Calculated properties

vdW-DF2 predicts that TlHgCl3 (space group Pnma) has an energy of formation of -0.95 eV per atom.
Experiment gives YbAs (Fm-3m) a formation enthalpy of -61.8 kcal/mol (NaCl structure). BLYP predicts that YbAs (space group Fm-3m) has an energy of formation of -1.11 eV per atom.
In the lab, CsPbI3 (Pnma) shows a formation enthalpy of -538.9 kJ/mol (solution calorimetry in DMSO). PBE+D3 gives yellow-phase cesium lead iodide an energy of formation of -1.04 eV per atom.
As measured, CuCl (F-43m) has a formation enthalpy of -32.5 kcal/mol (298 K). r2SCAN+D4 gives gamma-copper(I) chloride an energy of formation of -0.56 eV per atom.
PBEsol predicts that tetragonal thallium indium diselenide (space group I4/mcm) has an energy of formation of -0.49 eV per atom.
Measurements on LaP (Fm-3m) find a formation enthalpy of -72.2 kcal/mol, or -1.57 eV/atom (NaCl type). vdW-DF3-opt2 predicts that rock-salt LaP (space group Fm-3m) has an energy of formation of -1.61 eV per atom.
In experiments on TiO2 (I41/amd), the formation enthalpy is -939.7 kJ/mol (anatase, 298 K). HSE06 predicts that anatase TiO2 (space group I41/amd) has an energy of formation of -3.21 eV per atom.
vdW-DF2 gives Mo2BC (space group Cmcm) an energy of formation of -0.09 eV per atom.
In experiments on Sr(OH)2 (Pnma), the formation enthalpy is -959.4 kJ/mol (298 K). LDA predicts that Sr(OH)₂ (strontium hydroxide) (space group Pnma) has an energy of formation of -2.12 eV per atom.
Measurements on RhGe (Pnma) find a formation enthalpy of -113.8 kJ/mol (direct synthesis calorimetry). vdW-DF3-opt2 gives RhGe (space group Pnma) an energy of formation of -0.53 eV per atom.
As measured, Ga2O3 (C2/m) has a formation enthalpy of -1089.1 kJ/mol (monoclinic, 298 K). PET-OMATPES (a learned potential that was trained on r2SCAN), at its own relaxed structure and not DFT's gives β-gallium oxide an energy of formation of -2.06 eV per atom.
r2SCAN+U gives spinel CdCr2O4 (space group Fd-3m) an energy of formation of -2.12 eV per atom.
In experiments on Mg3Cd (P63/mmc), the formation enthalpy is -22.6 kJ/mol for Mg3Cd (298 K). RPBE predicts that Mg3Cd (space group P63/mmc) has an energy of formation of -0.07 eV per atom.
r2SCAN-L gives Tl₂BiP₂S₇ (space group C2/c) an energy of formation of -0.47 eV per atom.
PBE0 predicts that C14 ScMn2 (space group P63/mmc) has an energy of formation of -0.01 eV per atom.
Experimentally, WOF4 (C2/m) has a formation enthalpy of -1500 kJ/mol (alkaline hydrolysis calorimetry). PBEsol predicts that WOF₄ (tungsten oxytetrafluoride) (space group P1̄) (remark: it relaxed far from the starting structure) has an energy of formation of -2.59 eV per atom.